{"formula": "YScN2", "sg": "P4/mmm", "xc": "PET-OMat-S (machine-learned potential)", "remark": "without LO-TO splitting", "highest phonon wavenumber at q = 0 (without LO–TO splitting) [1/cm]": 507}
{"formula": "MnP-type PdSi", "sg": "Pnma", "case": "(001) facet, slab thickness = 12.2 Å", "xc": "SevenNet-0 (machine-learned potential)", "surface formation energy [J/m^2]": 1.13}
{"formula": "In4GaP2As3", "sg": "Imm2", "xc": "PBEsol", "E_mix (ref. Ga5P2As3 and In5P2As3, both Imm2) [meV per atom]": 6.880}
{"formula": "Ta2O5", "sg": "Pbam", "case": "neutral O vacancy (site 2 of 3), 28-atom simulation cell", "xc": "PBE", "theoretical max. energy gap near EF [eV]": 2.214, "theoretical electronic gap between occupied and empty levels [eV]": 0.859, "experimental value": "undoped Ta2O5 (phase not stated): band gap 4.0 eV (approximate)"}
{"formula": "MnNiAlSi", "sg": "F-43m", "case": "(110) facet, slab thickness = 4.0 Å", "xc": "LDA", "remark": "doubtful: it includes the strain energy of another functional's geometry", "surface formation energy [J/m^2]": 1.76}
{"formula": "PbSnSeS", "case": "sheet", "xc": "PBEsol", "remark": "doubtful: the cell and its end members may not have kept one structure", "E_mix (reference: PbSnS2 and PbSnSe2 sheets of the same type) [meV per atom]": 11.52}
{"formula": "GeO2", "case": "(0001) slab, thickness ~10 Å, S replacing the outermost O atoms", "xc": "PBEsol", "conduction band minimum below the vacuum level [eV]": 4.35}
{"formula": "Fe3PtPd4Ni4", "sg": "Pm", "xc": "EAM (force field)", "Hill-averaged shear modulus GH [GPa]": 47.90, "polycrystalline Young's modulus (Hill) [GPa]": 130.5, "Poisson's ratio (Voigt–Reuss–Hill average)": 0.362}
{"formula": "YAlSc4In2N8", "sg": "C2/m", "xc": "PBEsol", "V/N [Å3/atom]": 11.6}
{"formula": "L10 NiCu", "case": "(110) facet, slab thickness = 10.6 Å", "xc": "PBE", "surface formation energy [J/m^2]": 1.87}
{"formula": "InGaS2", "sg": "R3m", "case": "freestanding sheet, 2 ML", "xc": "PBE+D3", "remark": "doubtful", "conduction band minimum below the vacuum level [eV]": 4.82}
{"formula": "HfZrCN", "sg": "R3m", "case": "Mo dopant on a Hf site, 1 of 7 replaced", "xc": "PBEsol", "remark": "doubtful: it includes the strain energy of another functional's geometry", "substitutional energy [eV]": 2.56}
{"formula": "β-InSe", "case": "freestanding sheet, 3 ML", "xc": "HSE06@PBE", "theoretical direct band gap [eV]": 1.400, "experimental value": "bulk InSe (P63/mmc): band gap 1.34 eV (single crystal, 17 K, optical absorption edge)"}
{"formula": "VW2Si6", "sg": "Immm", "case": "(001) surface, 9.5 Å film", "xc": "r2SCAN", "E_vac − EF [eV]": 4.89}
{"formula": "TiMoC", "sg": "P3m1", "xc": "PBEsol", "unit cell dimension a [angstrom]": 2.985, "unit cell dimension c [angstrom]": 4.774}
{"formula": "L11 CoPt", "sg": "R-3m", "case": "(11-20) facet, slab thickness = 9.3 Å", "xc": "PBEsol", "surface formation energy [J/m^2]": 2.39}